DFT results

| Crystal | Symmetry | measured | Functional | Volume [Å³ per atom] |
|---|---|---|---|---|
| SrCaP2 | P-62m | - | r2SCAN meta-GGA | 26.3 |
| NiPdSi (nickel palladium silicide) | P6̄2m | - | r2SCAN meta-GGA | 12.4 |
| Fe3Ga4 | C2/m | volume 13.88 Å³/atom (diffraction) | r2SCAN meta-GGA | 13.7 |
| Ba₂CoO₄ (barium cobalt oxide) | P2₁/c | volume 16.64 Å³/atom (293 K, diffraction) | r²SCAN+U | 17.0 |
| MgNi₄O₈ (magnesium nickel oxide) | R3̄m | - | r²SCAN+U | 10.3 |
| YFe2Al | R-3m | - | r2SCAN meta-GGA | 16.5 |
| wolframite indium tantalate | - | volume 11.98 Å³/atom (diffraction) | r2SCAN meta-GGA | 12.1 |
| MgPt₂Ge (magnesium platinum germanide) | Cmcm | - | r²SCAN+rVV10 | 15.9 |
| Ce2AlVO6 | P21/c | - | r²SCAN+U | 11.4 |
| Fe₉ZnGe₂ (iron zinc germanide) | P3̄m1 | - | r2SCAN meta-GGA | 12.0 |
| intermetallic Ca₂LaPt₂ | R3̄ | - | r2SCAN meta-GGA | 26.4 |
| LiCaSb (lithium calcium antimonide) | Pnma | - | r²SCAN+rVV10 | 24.2 |
| NaCu₃F₇ (sodium copper fluoride) | C2/c | volume 12.06 Å³/atom (diffraction) | r²SCAN+U+rVV10 | 11.6 |
| Mg₃N₂ (magnesium nitride) | Pn3̄m | - | r2SCAN meta-GGA | 12.5 |
| YSb₃S₆ | P2₁/m | - | r²SCAN+rVV10 | 23.6 |
| Ti₈N₅ (titanium nitride) | P4̄m2 | - | r2SCAN meta-GGA | 11.5 |
| Bi5Ir2O12 | C2/m | - | r2SCAN meta-GGA | 14.5 |
| ThNi₂Ge₂ (thorium nickel germanide) | I4/mmm | - | r2SCAN meta-GGA | 16.8 |
| Mn₂ZnC (manganese zinc carbide) | P6₃/mmc | - | r2SCAN meta-GGA | 11.4 |
| BaBi₂W₄O₁₆ (barium bismuth tungsten oxide) | C2/c | - | r²SCAN+rVV10 | 14.0 |
| BiIrO₄ (bismuth iridium oxide) | P2₁/c | - | r2SCAN meta-GGA | 12.6 |
| KMgBr₃ (potassium magnesium bromide) | Pnma | - | r2SCAN meta-GGA | 28.7 |
| TiGeSi | Cmcm | - | r2SCAN meta-GGA | 15.1 |
| NdFeAl4 | Pmma | - | r2SCAN meta-GGA | 17.9 |
| intermetallic Y₃Pd₂Ga₉ | Immm | - | r2SCAN meta-GGA | 18.0 |
| NaScTe₂ (sodium scandium telluride) | R3̄m | - | r2SCAN meta-GGA | 29.0 |
| BeGeP₂ | I4̄2d | - | r²SCAN+rVV10 | 17.4 |
| CaNi3Zn2 | Cmmm | - | r2SCAN meta-GGA | 14.5 |
| TiTaSb (titanium tantalum antimonide) | I4/mmm | - | r2SCAN meta-GGA | 19.5 |
| Hf₃CuSi₃ (hafnium copper silicide) | C2/m | - | r2SCAN meta-GGA | 16.1 |
| SiTeS | P2₁/c | - | r²SCAN+rVV10 | 29.1 |
| MnO (manganese monoxide) | I4̄m2 | MnO (Fm-3m): volume 10.99 Å³/atom (diffraction) | r²SCAN+rVV10 | 12.6 |